DFT results

According to DFT (LDA), a (110)-oriented surface of elemental rhodium (space group No. 225) (t_film = 5.3 Å) has a N(E) within ~0.2 eV of EF of 2.315 states/eV per atom.

At the DFT-PBEsol level, a neutral N interstitial in InGa5Sc2N8 (space group P-42m) (32-atom cell) shows a largest displacement of a host atom of 0.721 Å.

According to DFT (LDA), a two-dimensional crystal of TiHfSe₂Te₂ (space group No. 6) (1-layer) has a calculated VBM–CBM gap of 0.00 eV.

According to MS2, a substitutional Fe dopant in gold (space group No. 225) (1/27 substitution) has a spin polarisation near the Fermi level of -25.56 %, a total spin magnetic moment of the cell of 2.436 Bohr magnetons and a maximum spin magnetic moment on a single atom of 2.977 Bohr magnetons.

At the PET-OMat-S+D3(BJ) (machine-learned potential) level, substitutional Ba on the Cs site in ordered Cs₀.₅K₀.₅F (space group No. 123) (1/8 substitution) shows an energy of substitution of -0.98 eV.

At the DFT (r2SCAN) level, substitutional W on the Nb site (site 1 of 3) in ordered Ta₀.₅Nb₀.₅P (space group No. 8) (1/9 substitution) shows an a of 15.14 Å, a b-axis length of 3.326 Å, a lattice constant c of 9.978 Å, a mean distance between the dopant and its 6 nearest neighbours of 2.506 Å and a ΔV/V (per-atom volumes) of -0.643 %.

At the r²SCAN+rVV10 level, a (010)-oriented surface of Mo₂Ta₃ (space group No. 69) (t_film = 6.9 Å) shows a vacuum work function of 4.91 eV.

According to DFT (LDA), a neutral Al-on-Hf antisite in Hf2AuAl3 (space group R-3m) (24-atom cell, from the pure elements) has a defect formation enthalpy ΔHf of 1.51 eV.

According to DFT-PBEsol, Sn substituting for Al (next to 8 Al, 2 W and 2 Zr) in ZrWAl6 (space group C2/m) (under +1% of biaxial strain in the (001) plane ({101} on the underlying tetragonal axes), 2.78% Sn) has an a of 9.490 Å, a b-axis length of 3.883 Å, a lattice constant c of 7.685 Å, a mean distance between the dopant and its 12 nearest neighbours of 2.911 Å and a ΔV/V (per-atom volumes) of 0.377 %.

According to PBE+D3(BJ), a two-dimensional crystal of BiYSSe₂ (space group No. 160) (1-layer) has an enthalpy of formation of -1.17 eV per atom.

According to RPBE+D3, GaAl₂InO₆ (space group No. 146) (remark: doubtful: it includes the strain energy of another functional's geometry) has an enthalpy of formation of -2.20 eV per atom.

At the DFT-PBEsol level, a (010)-oriented surface of FeB-type lanthanum monosilicide (t_film = 5.9 Å) shows a N(E) within ~0.2 eV of EF of 1.068 states/eV per atom.

According to DFT-PBEsol, a (101̄0)-oriented surface of Nb₂N₃ (space group No. 164) (t_film = 5.2 Å) has a vacuum work function of 3.85 eV.

At the DFT-PBE level, TiGa3O6 (space group R3) shows a maximum spin magnetic moment on a single atom of 0.695 Bohr magnetons.

According to PET-OMat-S (machine-learned potential), a (112̄0)-oriented surface of manganese monotelluride (space group No. 194) (t_film = 8.4 Å) (remark: not the ground state) has a γ_surf of 0.41 J/m2.

Experiment gives NiSi2 (Fm-3m) a formation enthalpy of -87 kJ/mol. At the DFT-PBE level, fluorite-type nickel disilicide shows an enthalpy of formation of -0.35 eV per atom.

According to DFT (r2SCAN), PbSn₃Ba₄S₈ (space group No. 1) has a mean interatomic distance between lead and its 3 nearest neighbouring atoms of 2.731 Å.

According to PET-OMat-S (machine-learned potential), substitutional B on the C site in NbTiC₂ (space group No. 166) (1/14 substitution) has an energy of substitution of 0.36 eV.

According to DFT-PBE, a (100)-oriented surface of ordered Si₁.₅Ge₀.₅C (space group No. 5) (t_film = 14.9 Å) has an electron affinity (EA) of 4.89 eV.

According to DFT-PBE, TiRuO4 (space group Cmmm) has a N(E) within ~0.4 eV of EF of 0.532 states/eV per atom, a spin polarisation near the Fermi level of -38.98 % and a maximum spin magnetic moment on a single atom of 0.778 Bohr magnetons.

According to DFT-PBE, a (100)-oriented surface of GeC₃ (space group No. 44) (t_film = 7.1 Å) (remark: doubtful: it includes the strain energy of another functional's geometry) has a γ_surf of 0.54 J/m2.

At the PBE+D3(BJ) level, a two-dimensional crystal of BiSbSeTe₂ (space group No. 10) (2L) shows an effective mass of electrons of 0.08 m₀.

When SiC (F-43m) is measured, the volume is 10.35 Å³/atom (diffraction). At the DFT-PBEsol level, 3C-carborundum shows a mean atomic volume of 10.4 Å³ per atom.

At the HSE06@PBE level, a two-dimensional crystal of Hf₃S₄Se₂ shows a valence band maximum below the vacuum level of 6.29 eV.